Calculated properties

| formula | symmetry | system | theory | remark | result | lab value |
|---|---|---|---|---|---|---|
| Sb2Se2Te | R3m | - | rev-vdW-DF2 | - | me* 0.15 m_e | - |
| Y4IrTe3 | I4/mmm | - | optB88-vdW | doubtful: it includes the strain energy of another functional's geometry | heat of formation -1.1 eV per atom | - |
| BiSbP2Te6 | Cm | -1.5% biaxial strain in the (100) plane | vdW-DF3-opt1 | - | mean atomic volume 29 Å3/atom | - |
| C23H12F3NO6Te4 | P-1 | - | rVV10 | - | mh* (harmonic average over directions) 1.812 m_e; shear modulus (VRH average) 4.06 GPa; E_Hill 10.92 GPa; νH 0.345 | - |
| V2Co | I4/mcm | - | rMS-RPBEl | - | computed bandgap energy 0.0 eV | - |
| HfTiGe | P4/nmm | +3% biaxial strain in the (110) plane | r2SCAN | - | electronic DOS in a window of about ±0.2 eV centered on the Fermi energy 0.750 states/eV per atom; mean in-plane stress σ∥ (positive = tensile) 8.427 GPa | - |
| Sr2GeO4 | P21/c | - | MACE-MPA-0 (machine-learned potential) | - | heat of formation -2.7 eV per atom | - |
| Ru2RhAgAl6 | Amm2 | - | r2SCAN+rVV10 | - | electronic DOS in a window of about ±0.2 eV centered on the Fermi energy 0.294 states/eV per atom | - |
| Pb3Cd2Te5 | R-3m | - | PET-OMat-S (machine-learned potential) | - | stiffness matrix element C44 19.20 GPa; νH 0.325; polycrystalline longitudinal sound velocity 2.806 km s⁻¹; vt (polycrystal) 1.430 km s⁻¹; Debye temperature from elastic constants 149.1 K | - |
| ordered SnS0.25Se0.75 | C2/m | -1.6% uniaxial strain along [001] | PBEsol | - | mean atomic volume 25 Å3/atom | - |
| NpOs2Si2 | I4/mmm | - | MVS | - | electronic DOS in a window of about ±0.2 eV centered on the Fermi energy 0.796 states/eV per atom; spin polarization near EF 45.27 %; maximum local spin moment 3.233 Bohr magnetons | - |
| K4HgP2 | R-3m | -0.5% biaxial strain in the (11-20) plane | LDA | - | mean atomic volume 33 Å3/atom | unstrained K4HgP2 (R-3m): volume 35.78 Å³/atom (diffraction) |
| Zr2SiC | P63/mmc | +0.5% biaxial strain in the (0001) plane | PBEsol | - | electronic DOS in a window of about ±0.2 eV centered on the Fermi energy 0.354 states/eV per atom; strain energy 0.705 meV atom⁻¹; mean in-plane stress σ∥ (positive = tensile) 1.437 GPa | - |
| K2Se5 | C2/m | - | r2SCAN | - | me* 0.46 m_e | - |
| ordered Mo0.5W0.5Ir2Ga | P4/mmm | - | TM | - | electronic DOS in a window of about ±0.2 eV centered on the Fermi energy 0.366 states/eV per atom | - |
| Zr8Co2N | C2/m | -1.2% uniaxial strain along [010] | PBEsol | - | strain energy 1.292 meV atom⁻¹; uniaxial stress (tension positive) -1.908 GPa | - |